{"formula": "Si9Ge3N16", "sg": "P1, No. 1", "xc": "HSE06@PBE", "theoretical band gap [eV]": 5.3}
{"formula": "MoWO6", "sg": "Cmmm, No. 65", "xc": "PBEsol", "theoretical band gap [eV]": 0.2}
{"formula": "In4Cu7Pd", "sg": "P-3m1, No. 164", "xc": "PBEsol", "theoretical band gap [eV]": 0.0}
{"formula": "AlBNP", "sg": "P-6m2", "case": "-2.4% biaxial strain in the (0001) plane", "xc": "HSE06@PBE", "theoretical band gap [eV]": 1.1}
{"formula": "HgSrPBr", "sg": "Pmm2, No. 25", "xc": "HSEsol", "theoretical band gap [eV]": 1.3}
{"formula": "HgZnSeTe", "sg": "R3m", "xc": "HSE06", "theoretical band gap [eV]": 0.6}
{"formula": "BiSbTe3", "case": "atomically thin sheet, biaxial strain ε∥ = -1%", "xc": "PBE", "theoretical band gap [eV]": 0.9}
{"formula": "3C-SiC", "case": "(110) biaxial strain, ε = -1.5%", "lab value": "unstrained SiC (3C, F-43m): band gap 2.2 eV (bulk)", "xc": "LDA", "theoretical band gap [eV]": 1.1}
{"formula": "YLuAl2O6", "sg": "P-3m1", "case": "+2% biaxial strain in the (10-10) plane", "xc": "PBE0@PBE", "theoretical band gap [eV]": 6.0}
{"formula": "Ge2HfSnO6", "sg": "P4/mmm", "xc": "HSE06@PBE", "theoretical band gap [eV]": 2.7}
{"formula": "VNbTa2O10", "sg": "Amm2, No. 38", "xc": "r2SCAN+D3(BJ)", "theoretical band gap [eV]": 2.2}
{"formula": "HfSnSi2O8", "sg": "Cmmm, No. 65", "case": "cell parameters taken from SnGeSi2O8", "xc": "PBE", "theoretical band gap [eV]": 3.4}
{"formula": "Ge6SSe2Te3", "sg": "C2/m, No. 12", "xc": "PBEsol0", "remark": "doubtful: the step to a band edge, which was taken from another method's bands, may not hold here", "theoretical band gap [eV]": 1.0}
{"formula": "o-HfO2", "sg": "Pca2_1, No. 29", "lab value": "HfO2 (phase not stated): band gap 5.68 eV (approximate value)", "xc": "PW91", "theoretical band gap [eV]": 4.4}
{"formula": "ZrSi3O8", "sg": "P3m1, No. 156", "xc": "revPBE", "theoretical band gap [eV]": 4.8}
{"formula": "NbYBa2O6", "sg": "P4/mmm, No. 123", "case": "P4/mmm configuration, 67% heteroatomic pairs", "lab value": "NbYBa2O6 (Fm-3m): band gap 3.8 eV (powder, diffuse reflectance)", "xc": "HSE06@PBE", "theoretical band gap [eV]": 4.1}
{"formula": "GaAl2N3", "sg": "P3m1", "lab value": "GaAl2N3 (alloy, P63mc): band gap 4.87 eV (film, optical transmittance and reflectance)", "xc": "PBE", "theoretical band gap [eV]": 3.0}
{"formula": "CuAu-I ordered InGaAs2", "sg": "P-4m2", "lab value": "Ga0.5In0.5As (alloy, F-43m): band gap 0.72 eV (polycrystal, 300 K, direct, n = 5e16 to 2.5e18 cm-3, photoconductivity)", "xc": "HSE06", "theoretical band gap [eV]": 0.7}
{"formula": "GaBP2", "sg": "P3m1, No. 156", "xc": "GW (G0W0@PBEsol)", "theoretical band gap [eV]": 1.0}
{"formula": "Zn5STe4", "sg": "R3m, No. 160", "xc": "PBE", "theoretical band gap [eV]": 0.5}
{"formula": "Li8SiO6", "sg": "P6_3cm, No. 185", "xc": "PBE+U", "theoretical band gap [eV]": 5.0}
{"formula": "SiO2", "sg": "P6422", "lab value": "SiO2 (amorphous, fused silica): band gap 9.0 eV (298 K)", "xc": "PBE+D3(BJ)", "theoretical band gap [eV]": 6.1}
{"formula": "RuTiPb2O6", "sg": "Pmm2, No. 25", "xc": "r2SCAN", "theoretical band gap [eV]": 0.0}
{"formula": "GeSi2N4", "sg": "P2_1/m, No. 11", "case": "+0.5% strain applied along the [001] axis", "xc": "HSE06@PBE", "theoretical band gap [eV]": 5.0}
{"formula": "layered CoLiO2", "sg": "R-3m, No. 166", "case": "+1.5% strain applied along the [0001] axis", "xc": "r2SCANh", "theoretical band gap [eV]": 3.3}
{"formula": "WSSe", "sg": "R3m", "case": "at 2 GPa", "lab value": "WSSe (R3m): optical gap 1.77 eV (film, 1 layer, 295 K, micro-photoluminescence peak)", "xc": "vdW-DF-cx", "theoretical band gap [eV]": 0.8}
{"formula": "Sr3SiSe", "sg": "P3m1, No. 156", "case": "at a pressure of 1 GPa", "xc": "GW (G0W0@LDA)", "theoretical band gap [eV]": 1.1}
{"formula": "Al3GaP2Sb2", "sg": "P-4m2, No. 115", "case": "(001) biaxial strain, ε = +1%", "xc": "GW (G0W0@PBE)", "theoretical band gap [eV]": 1.4}
{"formula": "Al7GaAs4Sb4", "sg": "Cm, No. 8", "case": "(100) biaxial strain, ε = -1.5%", "xc": "HSE06@PBE", "theoretical band gap [eV]": 1.2}
{"formula": "Hf2Zr3CN4", "sg": "I4mm", "xc": "PBE", "theoretical band gap [eV]": 0.0}
{"formula": "FeB-type TiSi", "sg": "Pnma, No. 62", "case": "-1% strain applied along the [100] axis", "lab value": "unstrained TiSi (Pnma): band gap 0 eV (metallic, no gap)", "xc": "PBEsol", "theoretical band gap [eV]": 0.0}
{"formula": "MoNa2O4", "sg": "Fd-3m, No. 227", "case": "(001) biaxial strain, ε = +1%", "lab value": "unstrained MoNa2O4 (Fd-3m): optical gap 4.57 eV (absorption edge from [F(R)hv]^2 plot, UV-Vis diffuse reflectance)", "xc": "r2SCAN", "theoretical band gap [eV]": 4.8}